DFT results

Calculations on La₂AgInSb₄ (P4̄m2, #115) (under 6 GPa pressure) with r²SCAN yield a near-Fermi-level density of states (DOS, window half-width ≈ 0.2 eV) of 0.438 states/eV per atom.

Calculations on SnWSe₄ (P2/m, #10) (under 4 GPa pressure) with rev-vdW-DF2 yield a volume per atom of 22.1 Å³ per atom.

Calculations on Sn3GeO8 (C2/m) (+3% biaxial strain in the (001) plane, other dimensions held) with GGA-PBEsol yield a calculated energy band gap of 0.20 eV.

With PBE0, we obtain for ordered ScGa₀.₅Al₀.₅O₃ (Cm, #8) (under 7.5 GPa pressure) a calculated energy band gap of 6.52 eV.

Calculations on La2CoNi (R3m) (at 4 GPa) with rev-vdW-DF2 yield a near-Fermi-level density of states (DOS, window half-width ≈ 0.2 eV) of 1.098 states/eV per atom.

With PET-OMat-S (machine-learned potential), we obtain for Cd₃GaN (Pm3̄m, #221) a Voigt–Reuss–Hill shear modulus of 9.48 GPa, a polycrystalline Young's modulus (Hill) of 27.11 GPa, an elastic stiffness constant C11 of 76.23 GPa, an elastic stiffness constant C12 of 57.99 GPa, an elastic stiffness constant C44 of 9.73 GPa and a VRH Poisson's ratio of 0.429.

In the lab, Ti0.5Zr0.5O2 (alloy, Pbcn) shows a band gap of 3.65 eV (diffuse reflectance at room temperature). Calculations on ordered Ti₀.₅Zr₀.₅O₂ (P4̄m2, #115) with PBE0 yield a calculated lowest direct bandgap of 4.751 eV.

Calculations on Sn₄Si₃C (Pm, #6) with PET-OMAD-S (machine-learned potential) yield a min. optical phonon freq. at Γ (imag. as negative) of 45.38 cm⁻¹.

Calculations on TiCoNiSi₆ (Imm2, #44) with GGA-PBEsol yield a near-Fermi-level density of states (DOS, window half-width ≈ 0.2 eV) of 0.472 states/eV per atom.

Calculations on FePt3Pd2 (Pmmm) with MACE-MPA-0 (machine-learned potential) yield a compression modulus of 209 GPa.

With GGA-PBEsol, we obtain for HfVO4 (P-4m2) a volume per atom of 9.9 Å³ per atom.

Calculations on InAlSe3 (C2/m) with GGA-PBE (remark: doubtful: the gap is so narrow that the bands may be crossed or inverted) yield a calculated energy band gap of 0.14 eV.

With r²SCAN+SOC, we obtain for W3Mo5N8 (Pmm2) (Pmm2 order with 56% unlike pairs) a near-Fermi-level density of states (DOS, window half-width ≈ 0.4 eV) of 0.356 states/eV per atom.

Calculations on ordered Mg₀.₂₅Cd₀.₅Zn₀.₂₅Te (P3m1, #156) with rSCAN (remark: doubtful: it includes the strain energy of another functional's geometry) yield a ΔE_f of -0.66 eV/atom.

Calculations on a two-dimensional (2D) nanosheet of ordered SnS₀.₅Se₀.₅ with GGA-PBEsol yield an electron affinity χ of 3.38 eV.

Calculations on BaCd₂Se₃ (Cmmm, #65) (under 2 GPa pressure) with GGA-PBEsol yield a near-Fermi-level density of states (DOS, window half-width ≈ 0.2 eV) of 0.215 states/eV per atom.

In experiments on unstrained TiN (Fm-3m), the volume is 9.51 Å³/atom (diffraction). Calculations on rocksalt TiN (uniaxial strain ∥ [001]: -1.5%) with PET-OMAD-S (machine-learned potential) yield a volume per atom of 9.2 Å³ per atom.

With r²SCAN+rVV10, we obtain for MoAl2 (I4/mmm) (remark: doubtful: the cell is unstable against strain in DFT) an elastic stiffness constant C11 of 112.4 GPa, an elastic stiffness constant C12 of 228.8 GPa, an elastic stiffness constant C13 of 116.0 GPa, an elastic stiffness constant C33 of 233.2 GPa and an elastic stiffness constant C44 of 86.66 GPa.

Experiment gives FeSe2 (Pnnm) a volume of 16.52 Å³/atom (198 K, diffraction). Calculations on marcasite-type FeSe₂ (Pnnm, #58) with SevenNet-l3i5 (machine-learned potential) yield a volume per atom of 16.7 Å³ per atom.

Calculations on TiMoSi₄ (P2/c, #13) with r²SCAN+rVV10 yield a near-Fermi-level density of states (DOS, window half-width ≈ 0.4 eV) of 0.365 states/eV per atom.

Calculations on simple cubic Sn with WC (remark: doubtful) yield a near-Fermi-level density of states (DOS, window half-width ≈ 0.2 eV) of 0.597 states/eV per atom.

Calculations on ordered Mg₀.₅Zn₀.₅S₀.₇₅Se₀.₂₅ (Amm2, #38) (biaxially strained by +2% in the (100) plane, cell otherwise fixed) with optB88-vdW yield a hole effective mass (harmonic mean over directions) of 0.505 m_e, an energy relative to the unstrained structure of 7.455 meV per atom and a direction-averaged in-plane stress σ_ip (positive for tension) of 2.509 GPa.

With PBE+D3(BJ), we obtain for Ta₂NbTe₆ (Cm, #8) ((100)-plane biaxial strain: +1.5%) a volume per atom of 25.5 Å³ per atom.

Calculations on TlGaBi₂ (P4̄m2, #115) with MACE-MPA-0 (machine-learned potential) (remark: doubtful) yield a Voigt–Reuss–Hill shear modulus of 6.34 GPa, a polycrystalline Young's modulus (Hill) of 17.92 GPa and a VRH Poisson's ratio of 0.413.